r2SCAN run on ZnHgBeS3 (Imm2, no. 44), +1.5% biaxial strain in the (100) plane finished: lattice parameter along the a axis = 3.696 Å, b-axis lattice constant = 3.804 Å, c-axis lattice parameter = 17.01 Å, ρ = 5.153 g/cm³, mean NN distance = 2.293 Å, smallest first-neighbour distance of mercury = 2.557 Å
PBEsol run on Pt4SiGe3 (Pmm2), on the lattice of Sn4SiGe3 finished: lowest zone-center optical phonon frequency (negative if imaginary) = -36.41 cm-1
HSE06 run on Zn3AuLa2 (Pmm2, no. 25) finished: V/N = 23.5 Å³/atom
HSE06 run on Hg3Zn2Te5 (R3m) finished: calculated energy gap = 0.56 eV
r2SCAN run on antiperovskite AlLa3N (Pm-3m, no. 221) finished: lowest zone-center optical phonon frequency (negative if imaginary) = 75.86 cm-1
r2SCAN+D3(BJ) run on TeSe3O8 (Ama2, no. 40), -1% uniaxial strain along [010] (remark: without LO-TO splitting) finished: highest-frequency Γ mode without LO–TO splitting = 910 cm-1
DD-PBE0 run on tetragonal lead monoxide finished: calculated minimum direct band gap = 3.293 eV [experiment: smallest direct gap 2.84 eV (300 K, optical absorption)]
TASK run on Ga3AlSb4 (Cm) finished: calculated minimum direct band gap = 1.063 eV
MS0 run on CuGeP2 (I-42d, no. 122) finished: average DOS within approximately ±0.2 eV of the Fermi level = 0.510 states/eV per atom
PET-OMat-S (machine-learned potential) run on Cu6BSn2 (Fm-3m, no. 225) finished: lowest zone-center optical phonon frequency (negative if imaginary) = 42.78 cm-1
r2SCAN run on zinc sulphide (P63mc, no. 186), -0.5% uniaxial strain along [1-100] finished: calculated energy gap = 2.70 eV [experiment: unstrained ZnS (phase not stated): band gap 3.54 eV (bulk)]
PET-OMat-S (machine-learned potential) run on W2AlGaS8 (Cm) finished: lowest zone-center optical phonon frequency (negative if imaginary) = 74.51 cm-1